DFT results

Q: What does HSE06+D3 give for orthorhombic LiCaSb in Pnma, #62?
A: The magnetic moment per atom is 0.00 μ_B/atom.

Q: What does r2SCAN give for hexagonal SrPtAs in P6_3/mmc, #194?
A: The minimum ħω_p over polarizations is 1.41 eV, the planar-surface αs is 49 %, the plasmonic quality factor −ε1/ε2 at 633 nm is 0.98, the 633 nm reflectivity is 61 % and the visible light transmittance of a film 10 nm thick is 61 %.

Q: What does r²SCAN+rVV10 give for CaAl2Sb2 in R-3m?
A: The E_form is -0.52 eV atom⁻¹.

Q: What does r²SCAN+rVV10 give for monoclinic LaThN2Br in C2/m, #12?
A: The four-phonon contribution to the total scattering rate of heat-carrying phonons at 300 K (BTE, r2SCAN) is 8 % and the κL along the highest-κ direction at 300 K (r2SCAN, BTE) is 10.87 W/mK.

Task: estimate the r2SCAN result for ZrCuSiAs-type LaZnAsO.
Answer: calculated minimum vertical gap between the valence and conduction bands 0.88 eV
In the lab, it shows a band gap of 1.5 eV (tetragonal ZrCuSiAs-type, quoted from earlier work).

Task: estimate the r2SCAN result for RbKP3 in Fmmm.
Answer: E_form -0.57 eV atom⁻¹

Q: What does r²SCAN, of the electrons alone, at long wavelengths give for monoclinic B2SO6 in C2, #5?
A: The birefringence is 0.029 and the optical refractive index is 1.697.

Q: What does PBEsol give for Ca2ZnAl3 in R-3m (wavelength: 555, thickness: 10)?
A: The b* value is 1, the chroma C* is 4, the planar-surface αs is 31 %, the visible light transmittance of a film 10 nm thick is 25 %, the hyperbolic bandwidth is 0.00 eV and the absolute reflectance anisotropy between polarizations at 555 nm is 9 points.

Task: estimate the G0W0 with the Bethe-Salpeter equation (from r²SCAN) result for monoclinic Ba2NiH6 in C2/m, #12.
Answer: calculated optical energy gap from BSE on top of G0W0 2.24 eV, lowest direct excitonic transition energy from G₀W₀ and the Bethe–Salpeter equation 2.30 eV and calculated excitonic binding energy entering the optical bandgap 0.74 eV

Task: estimate the r2SCAN result for rhombohedral CdGeO3 in R-3c, #167.
Answer: magnetic moment per atom 0.00 μ_B/atom

Task: estimate the r²SCAN+rVV10 with independent particles and HSE06's gap result for orthorhombic Li3AgS2 in Ibam, #72 (gap: HSE06, wavelength: 589, thickness: 500).
Answer: high-frequency dielectric constant ε∞ in the independent-particle approximation 4.75

Task: estimate the r2SCAN result for cubic Li2NiIrH6 in Fm-3m, #225.
Answer: ρ_calc 6.06 g/cm^3, energy relative to the most stable decomposition products 43 meV atom⁻¹, cohesion energy 3.21 eV atom⁻¹ and total DOS at the Fermi energy 0.14 per eV per atom